{"compound": "GeZrO4", "space_group": "Cmmm", "system": "(100) surface, 13.1 Å film", "method": "r²SCAN", "electron affinity [eV]": 6.47}
{"compound": "SrCaSbI", "space_group": "No. 123", "method": "PET-MAD-S 1.6+D3(BJ) (machine-learned potential)", "formation energy [eV/atom]": -1.54}
{"compound": "CsCl-type MgRh", "space_group": "No. 221", "method": "revPBE", "mean Fermi velocity [10⁵ m/s]": 6.021}
{"compound": "Mg5S4Se(11-20)", "space_group": "No. 160", "system": "film 6.0 angstroms in thickness", "method": "HSE06", "ionization energy [eV]": 6.64}
{"compound": "NiCu5(010)", "space_group": "No. 12", "system": "film 3.8 angstroms in thickness", "method": "GGA-PBEsol", "remark": "doubtful", "density of states within about 0.2 eV of the Fermi level [states/eV per atom]": 0.565}
{"compound": "HfZr2SiO8", "space_group": "I-4", "system": "neutral Zr vacancy (4-fold site), 24-atom cell", "method": "GGA-PBEsol", "mean outward shift of the defect site's first shell of neighbours [Å]": 0.045, "largest shift of a host atom [Å]": 0.288}
{"compound": "SnGe2SeTe2", "space_group": "No. 8", "method": "GGA-PBE", "lattice constant a [Å]": 14.17, "lattice constant b [Å]": 4.232, "lattice constant c [Å]": 6.097, "density [g/cm³]": 5.903, "mean distance to the nearest neighbour [Å]": 2.816, "β of the conventional cell [°]": 113.0}
{"compound": "zinc blende indium phosphide(110)", "space_group": "No. 216", "system": "film 8.4 angstroms in thickness", "method": "PBE+D3(BJ)", "surface energy [J/m2]": 0.80, "lab value": "surface energy 0.86 J/m² ((110) face, fracture surface energy)"}
{"compound": "BNbO4", "space_group": "I41/amd", "system": "(110) surface, 8.8 Å film", "method": "GGA-PBEsol", "mean distance to the nearest neighbour [Å]": 1.569, "distance between the film's outermost nuclei [Å]": 8.367, "shortest distance between two atoms [Å]": 1.458}
{"compound": "IrCoSi4", "space_group": "No. 166", "system": "gold-for-iridium substitution, substituted fraction x = 1/4", "method": "GGA-PBEsol", "density of states within about 0.4 eV of the Fermi level [states/eV per atom]": 0.279}
{"compound": "Zr2TeSSe2", "system": "2D form", "method": "PET-MAD-S 1.6 (machine-learned potential)", "remark": "doubtful: the cell and its end members may not have kept one structure", "energy of mixing from ZrSSe and ZrTeSe as such sheets [meV/atom]": -1.780}
{"compound": "MgCdS2", "space_group": "I-42d", "system": "neutral Cd vacancy, 32-atom cell", "method": "r²SCAN", "net spin moment of the cell [μB]": 2, "largest spin moment on one atom [μB]": 0.309}
{"compound": "WSiO4", "space_group": "No. 119", "system": "antimony-for-tungsten substitution, substituted fraction x = 1/4", "method": "GGA-PBE", "substitution energy [eV]": 0.84}
{"compound": "Heusler MnNi2Sb", "space_group": "Fm-3m", "system": "(110) surface, 8.4 Å film", "method": "WC", "density of states within about 0.2 eV of the Fermi level [states/eV per atom]": 0.653, "spin polarisation near the Fermi level [%]": -10.50, "largest spin moment on one atom [μB]": 3.741}
{"compound": "Sn2GeSiO8", "space_group": "Cmmm", "method": "PBE0", "calculated widest gap near the Fermi level [eV]": 3.668, "calculated gap between filled and empty levels [eV]": 3.668}
{"compound": "H4FeO2Cl2(110)", "space_group": "No. 12", "system": "film 11.5 angstroms in thickness", "method": "GGA-PBE", "work function [eV]": 4.19}
{"compound": "Ta2V3Si(10-10)", "space_group": "No. 194", "system": "film 8.4 angstroms in thickness", "method": "GGA-PBEsol", "mean distance to the nearest neighbour [Å]": 2.488, "distance between the film's outermost nuclei [Å]": 7.226, "shortest distance between two atoms [Å]": 1.992}
{"compound": "SiGe2N4(010)", "space_group": "No. 11", "system": "film 4.5 angstroms in thickness", "method": "PBE0@PBE", "calculated band gap [eV]": 2.50}
{"compound": "fcc gold", "method": "WC", "bulk modulus [GPa]": 193, "lab value": "bulk modulus 167 GPa (fcc, ultrasonic)"}
{"compound": "CoNi3Ag4Cu8", "space_group": "No. 156", "method": "GGA-PBEsol", "formation energy [eV/atom]": 0.18}
{"compound": "ditantalum silicide(101)", "space_group": "No. 140", "system": "film 9.7 angstroms in thickness", "method": "GGA-PBE", "work function [eV]": 3.72}
{"compound": "titanium orthosilicate", "space_group": "No. 65", "system": "tantalum-for-titanium substitution, substituted fraction x = 1/4", "method": "GGA-PBE", "substitution energy [eV]": 0.78}
{"compound": "Ge2STe", "space_group": "No. 160", "system": "neutral tellurium antisite on the germanium site (6-fold site), 28-atom host supercell, chemical potentials taken from the elemental phases", "method": "rev-vdW-DF2", "formation energy [eV]": 1.51}
{"compound": "InCo3BiS2", "space_group": "R-3m", "system": "Sn substituting for Bi, 1 in 4", "method": "GGA-PBEsol", "substitution energy [eV]": -0.81}
{"compound": "Zn4Te2SSe", "space_group": "No. 38", "method": "GGA-PBEsol", "volume [Å³/atom]": 24.2}
{"compound": "MgZnSe2", "space_group": "No. 156", "system": "neutral missing zinc atom (site 1 of 3), 36 atoms per supercell", "method": "GGA-PBE", "remark": "doubtful: the moment doesn't fit the electron count, so bands are partly filled on this k-mesh", "net spin moment of the cell [μB]": 1.893, "largest spin moment on one atom [μB]": 0.300}
{"compound": "HfTi2NbSi8", "space_group": "No. 6", "system": "neutral missing titanium atom (site 1 of 2), 24-atom host supercell, chemical potentials taken from the elemental phases", "method": "PET-MAD-S 1.6 (machine-learned potential)", "formation energy [eV]": 3.07}
{"compound": "GaAl2As3", "space_group": "I-4m2", "system": "(100) surface, 6.1 Å film", "method": "HSE06@PBE", "calculated band gap [eV]": 0.96}
{"compound": "CdHgTe2", "space_group": "P3m1", "system": "(11-20) surface, 6.9 Å film", "method": "LAK", "electron affinity [eV]": 3.77}
{"compound": "boron phosphide", "system": "(110) thin film, around 11 angstroms thick, outermost phosphorus swapped out for antimony", "method": "GGA-PBE", "density of states within about 0.2 eV of the Fermi level [states/eV per atom]": 0.163}
{"compound": "Sn2S2TeSe", "space_group": "No. 156", "system": "neutral missing selenium atom (site 2 of 2), 36-atom host supercell, chemical potentials taken from the elemental phases", "method": "PET-OMat-S (machine-learned potential)", "remark": "doubtful: it includes the strain energy of another functional's geometry", "formation energy [eV]": 0.93}
{"compound": "HZO(010)", "space_group": "No. 11", "system": "film 7.2 angstroms in thickness", "method": "PBE0@PBE", "calculated band gap [eV]": 6.19}